Crystal & Space group & Case & measured & Functional & Remark & Computed band gap [eV] \\
\hline
InAl₂C (101̄0) & P6₃/mmc, #194 & 5.4 Å film & - & HSE & - & 0.00 \\
K₁₀PdPtAg₂O₄ & I4/mmm, #139 & - & - & vdW-DF-cx & doubtful: the gap is so narrow that the bands may be crossed or inverted & 0.13 \\
LiBa₂CuP₂ & P6̄m2, #187 & - & - & HISS & - & 1.33 \\
B₃N₂As (100) & I4̄m2, #119 & 5.7 Å film & - & GGA-PBEsol & - & 0.00 \\
YPd₂Si (101̄0) & P6₃/mmc, #194 & 11.0 Å film & - & HSE & - & 0.00 \\
Pd₂Te & - & (001) surface slab, about 12 Å thick, with Ag for the outermost Pd & - & LDA & - & 0.00 \\
Nb4WGe3 & I4/mcm & (101) surface, 11.4 Å film & - & HSE & - & 0.00 \\
MnFe₂Pt (100) & I4/mmm, #139 & 7.2 Å film & - & HSE & not the ground state & 0.00 \\
Ca₂CdO₃ (101̄0) & P3̄m1, #164 & 11.7 Å film & - & HSEsol & - & 1.84 \\
Mg3ScNi4 & P4/mmm & (110) surface, 8.7 Å film & - & GAM & - & 0.00 \\
IrSb₂ (010) & P2₁/c, #14 & 9.8 Å film & bulk IrSb2 (P21/c): band gap 0.98 eV (polycrystal, from high-temperature transport measurements) & HSE12 & - & 0.00 \\
La2AuGe & Fm-3m & (110) surface, 7.9 Å film & - & optPBE-vdW & - & 0.00 \\
BaSbAs (112̄0) & P3m1, #156 & 7.2 Å film & - & MVS & - & 0.00 \\
HfPtS3Se & Pm & - & - & LDA & - & 0.73 \\
kotulskite (PdTe) & P63/mmc & (10-10) surface, 3.6 Å film & bulk PdTe (NiAs type, P63/mmc): band gap 0 eV (a metal, no gap) & HSE03 & - & 0.00 \\
IrCo2AgAl4 & R-3m & (11-20) surface, 4.2 Å film & - & HSE & - & 0.00 \\